First-principles data

| Crystal | Space group | measured | Functional | Remark | Result |
|---|---|---|---|---|---|
| cubic HfO2 | Fm-3m | HfO2 (PbCl2 type, Pnma): bulk modulus 340 GPa | r2SCAN | - | K_0 271 GPa |
| Al4Co3Rh4Zn | P4/mmm, No. 123 | - | r2SCAN | - | formation energy per atom -0.75 eV/atom |
| strontium peroxide | P1, No. 1 | SrO2 (I4/mmm): density 4.78 g/cm³ | r2SCANh | - | calculated minimum direct energy gap 4.74 eV; mass density 4.35 g/cc; formation energy with respect to competing phases 249 meV atom⁻¹ |
| GeH6MgO6 | R-3, No. 148 | - | HSE06+D3 | - | calculated band-gap energy 6.88 eV |
| C2NiW2 | Pmm2, No. 25 | - | r2SCAN | - | V/N 10.5 Å³/atom |
| S12Se10W7 | P1, No. 1 | - | r2SCAN+rVV10 | - | shear modulus of elasticity 17 GPa; modulus of elasticity in tension 43 GPa |
| AsSbSeTe2 | C2/m, No. 12 | - | r2SCAN+rVV10 | - | mass density 6.04 g/cc; formation energy with respect to competing phases 15 meV atom⁻¹; energy of cohesion 2.82 eV/atom |
| AsCa2I | R-3m, No. 166 | - | GLLB-SC | - | calculated ΔE_g (smallest vertical gap minus band gap, GLLB-SC) 0.33 eV |
| MnO4Ti | I4_1md, No. 109 | - | r2SCAN+U | - | energy by which the lowest altermagnetic ordering is favored over its best non-AM competitor -7.9 meV per magnetic atom |
| (110)-oriented AuBe surface | P2_13, No. 198 | - | r2SCAN | - | γ_surf 1.33 J m⁻² |
| (211)-oriented Cr2Ga4Lu surface | I4/mmm, No. 139 | - | PBEsol | - | WF 4.35 eV |
| As2Mn2Sr | I4/mmm, No. 139 | - | r2SCAN | - | formation energy per atom -0.92 eV/atom |
| AlLiMgP2 | F-43m, No. 216 | - | r2SCANh | - | calculated band-gap energy 2.20 eV |
| beta-tellurium trioxide | - | formation enthalpy -348 kJ/mol (298 K) | r2SCAN+rVV10 | - | formation energy per atom -1.01 eV/atom |
| BFeSe3 | C2/m, No. 12 | - | r2SCAN+rVV10 | - | mass density 5.51 g/cc; formation energy with respect to competing phases 119 meV atom⁻¹; energy of cohesion 4.05 eV/atom; D(E_F) 0.25 per eV per atom |
| LiNb2Rh4Sb3TeV | P-42m, No. 111 | - | r2SCAN | - | highest magnetic moment on any atom 1.60 μB; saturation magnetic polarisation J_s 0.05 T; absolute value of the spin polarization at E_F 100 %; energy by which FM order is favored over the best competing order 9 meV per magnetic atom |
| MgRu2Te5 | Pca21 | - | r2SCAN+rVV10 | - | formation energy per atom -0.47 eV/atom |
| AgGeSn2Ta2TiZn | P4/nmm, No. 129 | - | r2SCAN | - | calculated band-gap energy 0.00 eV |
| B2IrOs4ReSc2 | P4/mbm, No. 127 | - | r2SCAN | - | shear modulus of elasticity 149 GPa; modulus of elasticity in tension 384 GPa |
| CaN6Ni2Y5 | P4mm, No. 99 | - | PBEsol | - | shear modulus of elasticity 91 GPa; modulus of elasticity in tension 228 GPa |
| AlO3Ru | P2_1/c, No. 14 | - | r2SCAN | - | formation energy with respect to competing phases 76 meV atom⁻¹; energy of cohesion 5.80 eV/atom; D(E_F) 0.14 per eV per atom |
| (110)-oriented CsK2P surface | Fm-3m, No. 225 | - | r2SCAN | - | γ_surf 0.32 J m⁻² |
| Ga2O3Sn2 | P-3, No. 147 | - | r2SCAN+rVV10 | - | formation energy per atom -1.46 eV/atom |
| (110)-oriented C4LuMn4 surface | I4/m, No. 87 | - | r2SCAN | - | WF 3.58 eV |
| rubidium metaphosphate | Cmcm, No. 63 | RbPO3 (P21/c): formation enthalpy -1237 kJ/mol, or -2.565 eV/atom (298.15 K, National Bureau of Standards evaluation of decomposition pressures) | r2SCAN | - | formation energy per atom -2.25 eV/atom |
| β-Fe2O5P | I4_1/amd, No. 141 | - | HSE06 | - | formation energy per atom -2.05 eV/atom |
| Ag2CrNi | P4mm, No. 99 | - | r2SCAN | the magnetic order is undecided | highest magnetic moment on any atom 3.05 μB; saturation magnetic polarisation J_s 0.12 T; absolute value of the spin polarization at E_F 34 % |
| V2O(PO4) | I41/amd | - | a test of r2SCAN+U's magnetic order (no splitting calculated) | not an altermagnet | mean AM spin splitting at the HSE06 level 0.000 eV |
| rock-salt manganese mononitride | - | - | r2SCAN | - | μ_0M (r2SCAN) 0.00 T |
| (010)-oriented CrInMnSbTi4 surface | Pmm2, No. 25 | - | r2SCAN | - | γ_surf 1.31 J m⁻² |
| AuGa3O6 | P2_1/c, No. 14 | - | HSE06 | - | V/N 10.9 Å³/atom |
| Ge2O6Si | P4_2/mnm, No. 136 | - | r2SCAN | - | formation energy per atom -2.16 eV/atom |